DFT results

Within SevenNet-l3i5+D3(BJ) (machine-learned potential), a sheet of NiBr2 (two layers, turned 180°, Br over Br) is found to have an adhesion energy between the two layers of 0.178 J/m2.
Within PBE+D3(BJ), Nb2S2TeSe [R3m] (2 + 2 superlattice) is found to have a formation enthalpy of -0.90 eV atom⁻¹.
Within DFT-PBEsol, HfZrSO [P6̄m2, #187] ((2,2) superlattice) is found to have a formation enthalpy of -1.99 eV atom⁻¹.
Within DFT-PBEsol, SrCaN [P2/m, #10] ((1,1) superlattice) is found to have a formation enthalpy of -0.74 eV atom⁻¹.
Within DFT (LDA), a two-dimensional (2D) nanosheet of BiSbSeTe₂ (bilayer, 180° twist, Te on top of Te) (remark: doubtful) is found to have an ionization potential (IP) of 5.65 eV.
YAl₂Ge₂ [P3̄m1, #164] was studied in DFT-PBEsol, where its V/N equals 20.3 A^3/atom. Experimentally, it has a volume of 20.52 Å³/atom (diffraction).
Within DFT-r2SCAN, a two-dimensional (2D) nanosheet of SnSb₂Te₄ is found to have an electron affinity of 4.16 eV.
Zr₃CN [R3̄, #148] was studied in PET-OMat-S (machine-learned potential), where its formation enthalpy equals -1.09 eV atom⁻¹.
Within DFT-r2SCAN, Al2AsP [R3m] (1 + 1 superlattice) is found to have a compression modulus of 83 GPa.
MgCdSeS [I2₁2₁2₁, #24] ((1,1) superlattice) was studied in DFT-PBEsol, where its V/N equals 25.3 A^3/atom.
AlVSe₂S₂ [Pm, #6] ((1,1) superlattice) was studied in PBE+D3(BJ), where its DOS near E_F (about ±0.4 eV) equals 0.459 states/eV per atom, its degree of spin polarisation around E_F equals 20.55 % and its largest single-site spin moment (m_max) equals 0.319 Bohr magnetons.
Within DFT-PBEsol, MnAs [P63/mmc] is found to have a DOS near E_F (about ±0.4 eV) of 0.791 states/eV per atom, a degree of spin polarisation around E_F of -23.39 % and a largest single-site spin moment (m_max) of 2.507 Bohr magnetons. Measurements on it find an ordered moment of 3.4 μB (NiAs type, for Mn).